DFT results

Task: estimate the DFT-PBE result for Bi substituting for Ge in Si4C2SnGe (Pm) (1 in 4) (remark: doubtful: the moment doesn't fit the electron count, so bands are partly filled on this k-mesh).
Answer: cell spin magnetic moment 0.842 μB and largest single-site spin moment (m$_{max}$) 0.125 μB

Q: What does MACE-MPA-0 (machine-learned potential) give for the (100) surface of TaNbSb2 (Imm2) (5.5 Å film)?
A: The surface energy per unit area is 1.30 J m⁻².

Q: What does DFT-PBE give for the (111) face of antifluorite Ir$_{2}$P (t$_{film}$ = 12.9 Å)?
A: The surface energy per unit area is 1.85 J m⁻².

Q: What does PBE+D3(BJ) give for a sheet of Ga2SeS (P-3m1) (2 layers)?
A: The E$_{vac}$ − E$_{CBM}$ is 4.04 eV.

Q: What does PBE+D3 give for Te$_{5}$Se (No. 3)?
A: The formation energy from the elements is 0.00 eV per atom.

Q: What does DFT-PBE give for a freestanding sheet of BiSb$_{3}$Se$_{2}$Te$_{3}$S (remark: doubtful)?
A: The IP is 4.94 eV.

Task: estimate the DFT-PBEsol result for the (11$\bar{2}$0) face of CoNiSi$_{4}$ (cobalt nickel silicide) (No. 166) (t$_{film}$ = 7.5 Å).
Answer: average nearest-neighbor distance 2.298 Å, film thickness measured between the outermost atomic centers 5.769 Å and shortest interatomic contact 2.270 Å

Q: What does DFT-PBEsol give for the (100) face of Co$_{2}$NiSi$_{6}$ (cobalt nickel silicide) (No. 139) (t$_{film}$ = 5.6 Å)?
A: The electronic density of states near the Fermi level (within about 0.2 eV) is 0.504 states/eV per atom.

Q: What does DFT-PBE give for Pb substituting for Al in Ga3AlO6 (R3) (1 in 4)?
A: The a is 5.086 Å, the unit cell dimension c is 13.71 Å, the mean dopant-site bond length (CN = 6) is 2.277 Å and the atomic volume change ΔΩ/Ω$_{0}$ is 4.989 %.

Q: What does DFT-r2SCAN give for Cl substituting for S (site 2 of 2) in Cd3SSeTe (P3m1) (1 in 6)?
A: The a is 4.423 Å, the unit cell dimension c is 21.48 Å, the mean dopant-site bond length (CN = 4) is 2.858 Å and the atomic volume change ΔΩ/Ω$_{0}$ is 1.998 %.

When undoped LaCuOS (P4/nmm) is measured, the band gap is 3.1 eV.
Q: What does WC give for the Se$_\text{S}$ defect in LaCuOS (No. 129) (1 of 8 replaced)?
A: The calculated maximum bandgap in the neighbourhood of the Fermi energy is 1.639 eV and the calculated energy of the lowest unoccupied state relative to the highest occupied state is 1.639 eV.

Q: What does PBE+D3(BJ) give for a freestanding sheet of InBr$_{3}$ (indium bromide) (No. 12) (2 layers thick) (remark: doubtful)?
A: The harmonic mean of the directional hole effective masses is 2.377 mₑ.

Task: estimate the revPBE result for intermetallic Au$_{2}$InSnBi$_{2}$ (No. 160).
Answer: electronic density of states near the Fermi level (within about 0.4 eV) 0.453 states/eV per atom

Task: estimate the DFT-PBEsol result for a neutral Al-on-Mg antisite in MgAl2 (Fd-3m) (48-atom cell).
Answer: mean outward NN displacement Δr around the defect -0.017 Å and largest displacement of a host atom 0.033 Å

Q: What does MACE-MPA-0 (machine-learned potential) give for the Ag$_\text{Zn}$ defect (site 2 of 2) in Cd$_{2}$HgZn$_{2}$S$_{5}$ (cadmium mercury zinc sulfide) (No. 160) (1 of 8 replaced)?
A: The substitution energy E$_{sub}$ is 1.52 eV.

Q: What does DFT-PBE give for Sc$_{4}$AlN$_{5}$ (scandium aluminum nitride) (No. 12)?
A: The Debye temperature from elastic wave velocities is 882.5 K.

Task: estimate the DFT-r2SCAN result for the (101) face of tetragonal LaOCl (No. 129) (t$_{film}$ = 14.2 Å).
Answer: average nearest-neighbor distance 2.569 Å, film thickness measured between the outermost atomic centers 15.20 Å and shortest interatomic contact 2.266 Å

Q: What does PET-MAD-S 1.6 (machine-learned potential) give for the Ti$_\text{Zr}$ defect (site 3 of 3) in Zr$_{5}$Al$_{2}$C$_{3}$ (zirconium aluminum carbide) (No. 12) (1 of 15 replaced)?
A: The substitution energy E$_{sub}$ is 0.15 eV.

Q: What does DFT-PBEsol give for the Se$_\text{N}$ defect (next to 3 Sc and 3 Y) in YScAlN$_{3}$ (yttrium scandium aluminum nitride) (No. 156) (with 16.7% selenium)?
A: The calculated energy of the lowest unoccupied state relative to the highest occupied state is 0.000 eV.

Q: What does DFT (LDA) give for the (110) face of V$_{2}$CB (No. 123) (t$_{film}$ = 4.2 Å)?
A: The electronic density of states near the Fermi level (within about 0.2 eV) is 0.620 states/eV per atom.

Task: estimate the PET-MAD-S 1.6 (machine-learned potential) result for the Cl$_\text{S}$ defect in TiSSe (No. 164) (1 of 8 replaced) (remark: doubtful: it includes the strain energy of another functional's geometry).
Answer: substitution energy E$_{sub}$ -0.78 eV

Q: What does PET-OMat-S+D3(BJ) (machine-learned potential) give for In$_{5}$GaTe$_{2}$Se$_{4}$ (No. 8)?
A: The lowest optical-branch frequency at the BZ center (negative for an imaginary mode) is 33.00 cm-1.

Task: estimate the RPBE result for the V$_\text{Ca}^{0}$ defect in CaCo$_{2}$As$_{2}$ (calcium cobalt arsenide) (No. 139) (25-site supercell).
Answer: electronic density of states near the Fermi level (within about 0.4 eV) 0.660 states/eV per atom, spin polarization P close to the Fermi level 9.95 %, cell spin magnetic moment 6.257 μB and largest single-site spin moment (m$_{max}$) 0.615 μB

Experiment gives HfN (Fm-3m) a work function of 3.7 eV.
Task: estimate the DFT-PBEsol result for the (001) face of rock-salt HfN (t$_{film}$ = 13.5 Å).
Answer: workfunction 2.34 eV